Computed values

Formula & Symmetry & Case & experiment & Method & Remark & Result \\
\hline
Cd3 Mg1 O4 & Pmmm & (001) in-plane biaxial strain of -1.5% & - & PBEsol & - & density of states N(E) averaged over approximately E$_F$ ± 0.2 eV 0.075 states/eV per atom; E$_{strained}$ − E$_{unstrained}$ 4.084 meV atom⁻¹; average in-plane stress (tensile positive) -3.430 GPa \\
Al1 Ca1 In1 Se4 & I$\bar{4}$ & - & - & LDA & doubtful: it relaxed to a cell whose proportions differ from the given one's by over 8% & average electron effective mass 0.23 m₀ \\
Hg1 Li2 S2 Sn1 Te2 & C2 & +5.4% shear, axes [010] and [001] & - & HSE06 & - & mean nearest-neighbor separation 2.543 Å; shortest Li nearest-neighbour distance 2.418 Å; longest Li bond length in the first coordination shell 2.813 Å \\
anti-Ruddlesden–Popper Ca$_4$As$_2$O & I4/mmm & - & - & r2SCAN & - & cell volume per atom 22.8 Å3/atom \\
Ba2Ca2ZnCd & Amm2 & - & - & PET-OMat-S (machine-learned potential) & - & Hill-averaged shear modulus G$_H$ 9.02 GPa; Young's modulus (Voigt–Reuss–Hill average) 22.47 GPa; Poisson's ratio (Voigt–Reuss–Hill average) 0.245; speed of sound (longitudinal, polycrystalline) 2.720 km/s; transverse wave speed c$_T$ in a polycrystalline solid 1.581 km/s; elastic Debye temperature θ$_D$ 151.7 K \\
Ca1 Cu1 O1 Se1 & P4/nmm & - & - & SevenNet-0 (machine-learned potential) & - & cell volume per atom 20.4 Å3/atom \\
TiRh2Al5 & Cm & on the lattice of TiNi2Al5 & - & HSE12s & - & density of states N(E) averaged over approximately E$_F$ ± 0.2 eV 0.393 states/eV per atom \\
Ba5SrTi4O14 & Amm2 & at 3 GPa & - & PBEsol & doubtful & harmonic mean of the directional hole effective masses 1.249 m₀ \\
A15 Cr$_3$Ge & - & +0.5% uniaxial deformation along [111] & - & PBEsol & - & cell volume per atom 11.7 Å3/atom \\
TiCoPtAl & F-43m & - & - & r2SCAN+rVV10 & without LO-TO splitting & highest optical phonon frequency at Γ 312 cm-1 \\
Cu1 Ga2 P1 S2 & I$\bar{4}$m2 & +4.5% uniaxial deformation along [001] & - & TM & doubtful: the cell isn't fully relaxed & harmonic mean of the directional hole effective masses 0.375 m₀; E$_{strained}$ − E$_{unstrained}$ 7.644 meV atom⁻¹; tension-positive uniaxial stress 2.937 GPa \\
Al11 Ti5 & P4mm & +1.2% uniaxial deformation along [110] & - & PBEsol & - & cell volume per atom 15.7 Å3/atom \\
TaRu & P4/mmm & -0.5% biaxial strain in the (100) plane & - & r2SCAN & - & calculated VBM–CBM gap 0.00 eV \\
Hf2 Si4 Ta1 Ti1 & Pmmm & - & - & r2SCAN & - & calculated VBM–CBM gap 0.00 eV \\
Nb3MoRu2 & P4/mmm & +1% biaxial strain in the (001) plane & - & r2SCAN & - & density of states N(E) averaged over approximately E$_F$ ± 0.2 eV 0.733 states/eV per atom; E$_{strained}$ − E$_{unstrained}$ 3.927 meV atom⁻¹; average in-plane stress (tensile positive) 4.144 GPa \\
LiH$_4$PCO$_3$ & P2$_1$/c & +1.2% uniaxial deformation along [010] & unstrained LiH4PCO3 (P21/c): volume = 9.95 Å³/atom (85 K, diffraction) & rVV10 & - & cell volume per atom 9.9 Å3/atom \\
Pb5S2SeTe2 & I4mm & - & - & PBEsol & - & reflectance at 589 nm 57.35 %; refractive index at a wavelength of 589 nm 5.407; extinction coefficient k at 589 nm 3.108; refractive index at a wavelength of 193 nm 1.148; extinction coefficient k at 193 nm 1.759 \\
Cs3RbS2 & P-4m2 & - & - & r2SCAN+rVV10 & - & cell volume per atom 42.5 Å3/atom \\
Ge1 Ni6 Zn1 & P$\bar{6}$m2 & lattice fixed to that of Ni$_6$ZnSn & - & r2SCAN & - & mean nearest-neighbor separation 2.539 Å; average nearest-neighbor distance at the 12-coordinate Ge site 2.568 Å \\
F4 H2 K3 Lu1 & C2/m & - & - & r2SCAN & - & heat of formation -2.51 eV/atom \\
Ag6 Mn1 Ni5 & Immm & - & - & rMS-RPBEl & - & density of states N(E) averaged over approximately E$_F$ ± 0.4 eV 0.901 states/eV per atom; spin polarization near the Fermi level -44.54 %; maximum local spin moment 4.037 μB \\
Nb5 Zn1 & P4/mmm & - & - & WC & - & cell volume per atom 17.2 Å3/atom \\
C$_8$H$_{26}$Al$_2$N$_4$ & P$\bar{1}$ & pressure: 3 GPa & - & rVV10 & - & calculated VBM–CBM gap 3.63 eV \\
Au6Mn5 & Immm & - & - & r2SCAN & not the ground state & calculated density 12.77 g cm⁻³; mean nearest-neighbor separation 2.706 Å; a 4.494 Å; unit-cell edge length b 6.296 Å; cell length c 13.39 Å; average distance from the Mn site to its first coordination shell 2.869 Å \\
Co3 Ni2 & P4/mmm & - & - & HSE06 & - & density of states N(E) averaged over approximately E$_F$ ± 0.2 eV 0.477 states/eV per atom; spin polarization near the Fermi level -54.81 %; maximum local spin moment 2.145 μB \\
As6 Bi1 Rb3 Se12 & P$\bar{3}$ & - & - & r2SCANh & - & calculated minimum direct band gap 2.476 eV \\
Ba1 Sb2 Zn1 & P4/nmm & (001) in-plane biaxial strain of +2.4% & - & PBEsol & doubtful & density of states N(E) averaged over approximately E$_F$ ± 0.2 eV 0.181 states/eV per atom \\
Be2 Hg2 Mg1 Te5 & Imm2 & - & - & HSE06 & - & cell volume per atom 29.4 Å3/atom \\
Al1 Hf1 Pd6 & Amm2 & - & - & BLYP & doubtful: it includes the strain energy of another functional's geometry & total-energy difference E − E(ordered P4/mmm) 8.990 meV atom⁻¹ \\
Sc3Cu4 & I4/mmm & - & - & LDA & - & density of states N(E) averaged over approximately E$_F$ ± 0.2 eV 0.960 states/eV per atom; maximum local spin moment 0.000 μB \\
Ge6 S1 Se3 Te2 & P3m1 & - & - & PET-MAD-S 1.6 (machine-learned potential) & without LO-TO splitting & highest optical phonon frequency at Γ 252 cm-1 \\
Cu1 Ga1 O6 Si2 & R3 & (0001) in-plane biaxial strain of -2% & - & PBEsol & - & cell volume per atom 8.7 Å3/atom \\